* (11-20) Ni2 Sb1 Te2 surface [No. 194], film 7.8 angstroms in thickness: GGA-PBE work function φ 4.7 eV
* rock-salt indium monotelluride, Va_In (q = 0) defect, 32 atoms per supercell: GGA-PBEsol average outward movement of the atoms coordinating the defect site 0.016 angstrom, largest displacement of a host atom 0.029 angstrom
* Sc2S3 [C2/m]: vdW-DF-cx calculated E_gap 0.8 eV; vs experiment: Sc2S3 (Fddd): band gap = 2.53 eV (powder, diffuse reflection spectroscopy)
* Ge1 Ir1 Pd1 [No. 129], Bi_Ge defect, 1/8 substitution: r²SCAN lattice parameter a 3.921 angstrom, c-axis lattice parameter 6.339 angstrom, mean distance between the dopant and its 5 nearest neighbours 2.675 angstrom, lattice volume change on a per-atom basis 2.916 %
* chromium silicon telluride [No. 148], Bi_Si defect, 1/6 substitution: PBE+rVV10L+U (remark: doubtful: the moment doesn't fit the electron count, so bands are partly filled on this k-mesh) total spin magnetic moment of the cell 17.93 μ_B, largest atomic spin magnetic moment 3.605 μ_B
* As1 B1 In2 P2 [No. 119]: GGA-PBEsol lattice parameter a 3.789 angstrom, c-axis lattice parameter 17.36 angstrom, mass density 5.028 g/cm3, mean nearest-neighbour distance 2.330 angstrom, smallest interatomic separation 2.143 angstrom
* ordered In0.5Ga0.5P0.5As0.5 [No. 160]: GGA-PBE lattice parameter a 4.135 angstrom, c-axis lattice parameter 40.68 angstrom, mass density 4.805 g/cm3, mean nearest-neighbour distance 2.513 angstrom, smallest interatomic separation 2.478 angstrom
* Ga1 N3 Sc1 Y1 [No. 156], Va_N (q = 0) defect (next to 3 Sc and 3 Y), 24 atoms per supercell: r²SCAN calculated largest energy gap near the Fermi level 0.513 eV, calculated HOMO-LUMO energy gap ΔEHL 0.000 eV
* calcium magnesium silicide [No. 62], Ta_Ca defect, 1/8 substitution: GGA-PBE (remark: doubtful: it includes the strain energy of another functional's geometry) energy of substitution 3.0 eV
* titanium orthosilicate [No. 26]: GGA-PBEsol V/N 19 Å3/atom
* Ir1 Mo6 Pt1 [No. 200]: WC DOS near EF (about ±0.4 eV) 1.096 states/eV per atom
* Bi2 O6 Sr1 [No. 162]: PBEsol+D3(BJ) formation energy -1.4 eV atom⁻¹
* ordered Hf0.25Zr0.25Ti0.5O2 [No. 3]: r²SCAN calculated E_gap 3.3 eV
* C1 In2 S1 [No. 160], Va_In (q = 0) defect (4-fold site), relative to the pure elements, supercell of 28 atoms: PBE+D4 (remark: doubtful: it includes the strain energy of another functional's geometry) defect formation energy 2.2 eV
* sulvanite Cu3NbS4 [P-43m], Ir substituting for Nb, 1 in 4: GGA-PBEsol lattice parameter a 5.428 angstrom, mean distance between the dopant and its 4 nearest neighbours 2.248 angstrom, lattice volume change on a per-atom basis 0.354 %
* (11-20) C1 N1 Nb1 Ti1 surface [No. 160], film 9.3 angstroms in thickness: vdW-DF-C09 (remark: doubtful) DOS near EF (about ±0.2 eV) 0.335 states/eV per atom